ordered In$_{0.5}$Ga$_{0.5}$As$_{0.25}$Sb$_{0.75}$ (R$\bar{3}$m)
functional: GGA-PBEsol
remark: doubtful
density of states within about 0.2 eV of the Fermi level: 0.567 states/eV per atom

ThSeF$_2$ (Pmmn)
functional: GGA-PBEsol
lowest optical phonon at the zone centre (negative if imaginary): 73.56 cm⁻¹
mean electronic relative permittivity: 6.164
long-wavelength refractive index (mean over directions): 2.483

ZnSc$_2$S (Cmcm)
functional: GGA-PBEsol
volume: 18 Å³/atom

MgHfPtZn (P42/mmc)
functional: r2SCAN+rVV10
volume: 17 Å³/atom

ordered Hg$_{0.5}$Cd$_{0.5}$S$_{0.5}$Te$_{0.5}$ (R3m), -1% biaxial strain in the (0001) plane
functional: rev-vdW-DF2
energy relative to the unstrained cell: 1.367 meV/atom
mean in-plane stress, positive in tension: -0.704 GPa

ordered Hf$_{1.5}$Zr$_{0.5}$NTe (P3m1)
functional: MACE-MPA-0 (machine-learned potential)
elastic constant C44: 95.63 GPa
Poisson's ratio (Hill average): 0.300
longitudinal speed of sound in a polycrystal: 4.896 km/s
transverse speed of sound in a polycrystal: 2.615 km/s
elastic Debye temperature: 335.7 K

Sc8BiSbTe6 (Fmm2)
functional: HSE06
theoretical band gap: 0.0 eV

BiInPd$_3$Ni (P3m1)
functional: AM05
remark: doubtful: it includes the strain energy of another functional's geometry
energy of formation: -0.2 eV/atom

Y2Ni4AlSi3 (P-4m2)
functional: PBEsol+DMFT
largest lasting moment of a d shell in the paramagnet: 0.090 μB
largest instantaneous moment of a d shell: 1.002 μB
mass enhancement of the quasiparticles: 1.145

Ti$_2$ZrBaO$_7$ (C2)
functional: r²SCAN
volume: 15 Å³/atom

Mo$_2$Ta (Fd$\bar{3}$m)
functional: PBEsol+DMFT
largest lasting moment of a d shell in the paramagnet: 0.084 μB
largest instantaneous moment of a d shell: 1.749 μB
mass enhancement of the quasiparticles: 1.068

PbMo$_3$Nb$_3$Ge (R3), +3% uniaxial strain along [0001]
functional: GGA-PBEsol
density of states within about 0.2 eV of the Fermi level: 0.445 states/eV per atom
energy relative to the unstrained cell: 9.920 meV/atom
uniaxial stress, positive in tension: 6.259 GPa

Ge2BiSbSe6 (Cm), on the lattice of Ge2BiSbTe6
functional: HSE06
theoretical band gap: 1.6 eV

Mn$_4$PtFe$_4$ (I4/mmm)
functional: r²SCAN
energy of formation: 0.0 eV/atom

PbScIO$_6$ (P312)
functional: TASK
mean electron mass: 0.96 m_e

Cd$_5$PbSe$_4$Te$_2$ (P3m1)
functional: SG4
hole mass (harmonic mean over directions): 0.300 m_e

Au2GaTe3 (Cc)
functional: PBEsol+D3(BJ)
remark: doubtful: it includes the strain energy of another functional's geometry
energy of formation: 0.0 eV/atom

PbGe$_3$SSe$_3$ (Cm), -0.75% uniaxial strain along [010]
functional: HSE06
volume: 24 Å³/atom

BiSnNa (P6$_3$mc)
functional: r²SCAN
volume: 33 Å³/atom

GaRhCr$_3$V$_3$ (R3), on the lattice of V3Mo3RhGa
functional: LDA
net moment: 0.3 μB/atom

MnHfO$_4$ (P2$_1$/c)
functional: r²SCAN
remark: doubtful
mean electron mass: 0.71 m_e

GeBiSbTe4 (Cm, No. 8), under biaxial strain of -2.4% in the (100) plane
functional: r2SCAN+rVV10
energy relative to the unstrained cell: 9.771 meV/atom
mean in-plane stress, positive in tension: -2.045 GPa

AgV$_2$Te$_4$ (P3m1)
functional: r2SCAN+rVV10
energy of formation: -0.3 eV/atom

Au$_2$MnLi (Fm$\bar{3}$m)
functional: r2SCAN+SOC
density of states within about 0.2 eV of the Fermi level: 0.373 states/eV per atom
largest spin moment on one atom: 4.132 μB
largest orbital moment on one atom, in size: 0.026 μB

ZnSbP (P3m1)
functional: rVV10
volume: 21 Å³/atom

Ni$_6$TiSi (P4/mmm)
functional: HSE06
density of states within about 0.2 eV of the Fermi level: 0.183 states/eV per atom
shear modulus (Hill average): 107.7 GPa
Young's modulus (Hill average): 278.2 GPa
elastic constant C11: 325.8 GPa
elastic constant C12: 163.3 GPa
elastic constant C13: 177.7 GPa

PtRh$_3$Ca$_2$ (R$\bar{3}$m), at 2.5 GPa
functional: TASK
density of states within about 0.2 eV of the Fermi level: 0.672 states/eV per atom

ZnV$_4$C$_2$As (P$\bar{6}$m2), +0.75% uniaxial strain along [11-20]
functional: GGA-PBEsol
volume: 12 Å³/atom

C4H7BrINS2 (Cc), -1.5% uniaxial strain along [100]
functional: M08-HX
theoretical smallest direct gap: 5.973 eV

Sn$_3$Ag$_2$Au$_4$ (C2/m)
functional: TM
density of states within about 0.2 eV of the Fermi level: 0.300 states/eV per atom

Bi2O2S (Pnnm), +0.5% biaxial strain in the (100) plane
functional: PET-OMat-S (machine-learned potential)
volume: 19 Å³/atom

C10H12N2 (Cc)
functional: r2SCAN+D3(BJ)
volume: 9 Å³/atom
observed: volume = 8.86 Å³/atom (100 K, diffraction)